At the r2SCAN+rVV10 level, K2Te3 (Pnma) shows a V/N of 36.8 Å^3/atom. Experiment gives it a volume of 37.70 Å³/atom (diffraction).